Calculated properties

Compound	Space group	Case	Method	Remark	Result	experimental value
monoclinic ordered Hf0.75Zr0.25S2	C2/m	-	PBE+D3(BJ)	-	unit cell dimension a 13.08 Å; unit-cell edge length b 3.614 Å; c-axis length 12.51 Å; calculated density 5.643 g/cm³; mean nearest-neighbour (NN) spacing 2.542 Å; lattice angle β of the conventional cell 118.5 °	-
tetragonal AsIn3P2	I-4m2	-	MACE-MPA-0 (machine-learned potential)	-	Voigt–Reuss–Hill shear modulus 26.14 GPa; Young's modulus (Voigt–Reuss–Hill average) 69.02 GPa; C11 105.0 GPa; C12 33.55 GPa; C13 52.77 GPa; C33 86.84 GPa	-
monoclinic Hf2In2O7	C2/m	-	GGA-PBEsol	-	average electron effective mass 0.46 m_0	-
Ni3Al4	C2/m	-	MEAM (force field)	doubtful: it relaxed to a cell whose proportions differ from the given one's by over 8%	mean atomic volume 14.0 Å³/atom	-
3R-AlCuO2	-	-	LDA	-	calculated direct band gap 0.878 eV	-
orthorhombic LaO6Sr2Ta	Pmm2	-	SevenNet-0 (machine-learned potential)	-	formation energy -3.02 eV per atom	-
α-O3W	P4/nmm	-	GGA-PBEsol	-	unit cell dimension a 5.337 Å; c-axis length 3.914 Å; calculated density 6.905 g/cm³; mean nearest-neighbour (NN) spacing 1.837 Å; minimum first-shell coordination distance d_min of O 1.772 Å; maximum distance from O to its first-shell neighbors 1.901 Å	a = 5.25, c = 3.915 Å (tetragonal, above 700 °C); O3W (P21/c): density = 7.16 g/cm³
rhombohedral CoLiOSe	R3m	-	GW (G₀W₀@PBE)	-	calculated direct band gap 1.114 eV	-
monoclinic Pb4S2SeTe	Pm	(100) in-plane biaxial strain of +2.25%	rev-vdW-DF2	doubtful: the gap is so narrow that the bands may be inverted	average electron effective mass 0.41 m_0	-
hexagonal AlBiO3	P63/mmc	-	HSE06@PBE	-	calculated E_gap 2.50 eV	-
hexagonal Au2Th	P6/mmm	at p = 3 GPa	MACE-MPA-0 (machine-learned potential)	-	mean atomic volume 22.4 Å³/atom	Au2Th (P6/mmm) at ambient pressure: volume = 22.06 Å³/atom (diffraction)
hexagonal SeTeW	P-6m2	-	revTPSS	-	calculated direct band gap 0.588 eV	-